DFT results

[r2SCAN+D3] TiBr2 (space group P-3m1) (remark: in its own antiferromagnetic order): total magnetic moment per atom = 0.0 Bohr magnetons per atom
[LDA] cubic gallium arsenide: sound velocity, longitudinal = 4.98 km/s, S-wave velocity V_S = 2.90 km/s, Debye temperature (Θ_D) = 339 K [lab value: longitudinal speed of sound = 5150 m/s, transverse speed of sound = 3.35 km/s (300 K), Debye temperature = 355 K (zincblende)]
[PET-OMat (a learned potential that was trained on PBE), at its own relaxed structure and not DFT's] Pd2Si (space group P-62m): formation enthalpy = -0.7 eV per atom [lab value: formation enthalpy = -240.2 kJ/mol]
[PBE0] rhenium(VII) oxide (Re2O7) (space group P212121) (remark: it relaxed far from the starting structure): formation enthalpy = -1.5 eV per atom [lab value: formation enthalpy = -300 kcal/mol (298 K)]
[LAK] D023 hafnium trialuminide: formation enthalpy = -0.4 eV per atom [lab value: formation enthalpy = -0.384 eV per atom (give or take 0.021, at 300 K, by direct drop calorimetry)]
[rev-vdW-DF2] B3Cd4GdO10 (space group Cm): formation enthalpy = -2.1 eV per atom
[revPBE] BaNaO9P3 (space group P212121): volume = 16 Å³/atom [lab value: volume = 14.02 Å³/atom (diffraction)]
[PBE] FeSi-type OsSi (space group P213): computed minimum vertical gap between the valence and conduction bands = 0.56 eV [lab value: band gap = 0.34 eV (direct)]
[vdW-DF-cx] dicalcium nitride (Ca2N) (space group R-3m): elastic constant C33 = 57.9 GPa, elastic constant C44 = 4.3 GPa, elastic constant C66 = 38.0 GPa
[PBE+D3] B1 yttrium nitride: volume = 14 Å³/atom [lab value: volume = 14.50 Å³/atom (diffraction)]
[MS2] palladium thiophosphate (Pd3P2S8) (space group P-3m1): unit cell dimension a = 7.008 Å, unit-cell parameter c = 7.398 Å [lab value: a = 6.836, c = 7.239 Å (trigonal, single crystal)]
[HSE06+D3] cubic strontium titanate (remark: the highest of several): zone-centre longitudinal optic mode frequency = 816 cm-1
[optB88-vdW] chalcostibite copper antimony disulfide (remark: without LO-TO splitting): highest optical phonon frequency at Γ = 323 cm-1 [lab value: CuSbS2 (chalcostibite, Pnma): highest zone-centre phonon = 335 cm⁻¹ (film, Raman)]
[MS2] KBaB5O9 (space group P21/c): unit cell dimension a = 6.674 Å, b lattice parameter = 14.533 Å, unit-cell parameter c = 8.511 Å, angle between the a and c axes = 104.37 deg
[r2SCAN0] bixbyite indium oxide (space group Ia-3): computed band-gap energy = 3.8 eV [lab value: band gap = 2.89 eV]
[PBE+D3] InP2Se6Tl (space group P-1) (remark: D3 may have made this false): unit cell dimension a = 6.462 Å, b lattice parameter = 7.474 Å, unit-cell parameter c = 12.208 Å, unit-cell parameter α = 100.14 deg, angle between the a and c axes = 93.61 deg, unit-cell parameter γ = 114.41 deg
[revPBE] CaTi2O4-type magnesium chromite (remark: in its own antiferromagnetic order): total magnetic moment per atom = 0.0 Bohr magnetons per atom
[PBE+D3] yellow-phase cesium tin iodide (space group Pnma): formation enthalpy = -1.0 eV per atom
[PET-OMATPES (a learned potential that was trained on r2SCAN), at its own relaxed structure and not DFT's] B2 rhodium aluminide (space group Pm-3m): volume = 13 Å³/atom
[PBEsol, Reuss's bound, as under hydrostatic pressure] kagome metal Bi5CsTi3: incompressibility = 19 GPa
[r2SCAN] cubic nickel disulfide: unit cell dimension a = 5.695 Å [lab value: a = 5.675 Å (synchrotron powder XRD)]
[r2SCAN] zircon-type terbium phosphate (remark: the highest of several in any direction): zone-centre longitudinal optic mode frequency = 1179 cm-1
[r2SCAN+rVV10] intermetallic Sc5Ga3 (space group P63/mcm): cohesive energy per atom = 4.36 eV per atom
[r2SCAN] chalcopyrite zinc silicon arsenide (remark: of the electrons alone, at long wavelengths): refractive index (RI) = 3.32, refractive index anisotropy (Δn) = 0.0337 [lab value: refractive index = 3.19 (chalcopyrite, at 10600 nm)]
[vdW-DF2] zirconium silicon sulfide (ZrSiS) (space group P4/nmm): volume = 18 Å³/atom [lab value: volume = 16.95 Å³/atom (diffraction)]
[G0W0 and the Bethe-Salpeter equation, for the lowest exciton, which may be dark or indirect] rock-salt barium selenide, lattice parameters and atomic positions from r2SCAN+rVV10 (remark: estimated for the indirect exciton, with the direct one at 3.56 eV): computed opt. band gap = 3.35 eV [lab value: band gap = 3.7 eV]
[SCAN] zinc-blende GaP (space group F-43m): volume = 20 Å³/atom [lab value: volume = 20.24 Å³/atom (diffraction)]
[HSE06] NiAs-type PbPt: formation enthalpy = -0.3 eV per atom [lab value: formation enthalpy = -69 kJ/mol (give or take 0.034, by direct synthesis calorimetry)]
[LAK] D022 Ni3V: total magnetic moment per atom = 0.0 Bohr magnetons per atom
[rev-vdW-DF2] chalcopyrite copper gallium sulfide (space group I-42d): polycrystalline shear modulus G = 35.2 GPa, Young's modulus (isotropic average) = 91.9 GPa, isotropic Poisson's ratio = 0.307, elastic constant C11 = 108 GPa, elastic constant C12 = 64.2 GPa, elastic constant C13 = 65.3 GPa
[BEEF-vdW] A15 trivanadium silicide (space group Pm-3n): total magnetic moment per atom = 0.0 Bohr magnetons per atom
[r2SCAN with spin-orbit coupling, by independent particles and with the shift to HSE06's gap, where absorption reaches 1 per μm] CuInTe2 (space group I-42d), on the r2SCAN+rVV10 structure: computed opt. band gap = 0.84 eV [lab value: band gap = 0.95 eV]